EAM (force field) gives TaW2Al5 (P4/mmm) (remark: doubtful: it relaxed to a cell whose proportions differ from the given one's by over 8%; without LO-TO splitting) a highest phonon wavenumber at q = 0 (without LO–TO splitting) of 286 1/cm. HSE predicts that monoclinic AsLa3S3 (P21/m) has a theoretical E_g^dir of 0.806 eV. HSE predicts that bcc Nb has an average volume per atom of 17.7 Å^3/atom. Measurements on Nb (Im-3m) find a volume of 17.98 Å³/atom (diffraction). HSE predicts that cubic CoFeGaRu (F-43m) has a net spin moment of 1.19 μ_B/atom. optB86b-vdW+SOC gives tetragonal CaCr2In4 (I4/mmm) (remark: not the ground state) a density of electronic states g(E) within roughly 0.2 eV on either side of the Fermi level of 0.600 states/eV per atom, a maximum spin magnetic moment on a single atom of 3.516 μB and a maximum magnitude of the site-projected orbital moment of 0.017 μB. r²SCAN gives tetragonal CaInZn3 (I4mm) (+2% biaxial strain in (100), no Poisson relaxation) a ⟨d_NN⟩ of 2.722 Å, a minimum distance from Zn to its nearest neighbors of 2.547 Å and a largest Zn–ligand distance in the first coordination shell of 3.092 Å. GGA-PBEsol gives orthorhombic GaIn3Pt10Y2 (Amm2) (at the lattice parameters of Y2Pt10Al3Ga) a density of electronic states g(E) within roughly 0.4 eV on either side of the Fermi level of 0.274 states/eV per atom. GGA-PBEsol gives rhombohedral Ac2H4S (R-3m) a Debye temperature from elastic constants of 309.2 K. r²SCAN gives tetragonal GeK2MgS4 (I-42m) a minimum optical phonon frequency ω_min at the Γ point (imaginary modes negative) of 89.28 1/cm. GGA-PBEsol gives monoclinic S3Se3Sn4Zn2 (C2/m) (pressurized to 1.5 GPa) a theoretical band gap of 0.00 eV. r²SCAN predicts that CsHgAlCl6 (P312) (remark: doubtful) has a hole conductivity effective mass (directional harmonic mean) of 5.453 m0. GGA-PBEsol predicts that CoCuAl (Imma) has an average volume per atom of 12.2 Å^3/atom.